Q: What does rev-vdW-DF2 give for Sc2Ge2Te5 (P-3m1) (-1.6% biaxial strain in the (0001) plane)?
A: The computed smallest direct gap is 0.786 eV.

Task: estimate the DFT-PBE result for Zr$_3$Sn$_3$N$_8$ (R-3m).
Answer: computed smallest direct gap 1.911 eV

Task: estimate the HSE06@PBE result for WMoSeSTe$_2$ (P3m1) (under biaxial strain of +1.5% in the (0001) plane).
Answer: computed smallest direct gap 1.118 eV

Task: estimate the HSE06@PBE result for BaSrMg$_4$P$_4$ (P-3m1).
Answer: computed smallest direct gap 2.405 eV

In experiments on unstrained SiO2 (P42/mnm), the optical gap is 8.75 eV (single crystal, 290 K, optical absorption threshold).
Task: estimate the DFT (LDA) result for SiO2 (P6222) (-2.25% uniaxial strain along [0001]).
Answer: computed smallest direct gap 6.128 eV

Task: estimate the DFT-r2SCAN result for SnSi$_7$ (R3m) (remark: doubtful: the gap is so narrow that the bands may be crossed or inverted).
Answer: computed smallest direct gap 0.701 eV

Q: What does DFT-r2SCAN give for a sheet of CaSnO$_2$ (+1.6% in-plane biaxial strain)?
A: The computed smallest direct gap is 2.287 eV.

Task: estimate the HSEsol result for monoclinic AlNbO$_4$ (under biaxial strain of -4.5% in the (001) plane).
Answer: computed smallest direct gap 5.380 eV

In experiments on SnO (P4/nmm) at ambient pressure, the smallest direct gap is 2.5 eV.
Q: What does DFT (LDA) give for SnO (Cmc21) (at 2 GPa) (remark: doubtful)?
A: The computed smallest direct gap is 1.266 eV.

Q: What does DFT-HSE06 give for Pb$_2$SnTiO$_6$ (R3m)?
A: The computed smallest direct gap is 4.078 eV.

Task: estimate the DFT-PBE result for Sr2SnTiO6 (I4/m).
Answer: computed smallest direct gap 2.830 eV

Task: estimate the r2SCAN+rVV10 result for SnPb$_2$SiO$_8$ (Cmm2).
Answer: computed smallest direct gap 0.185 eV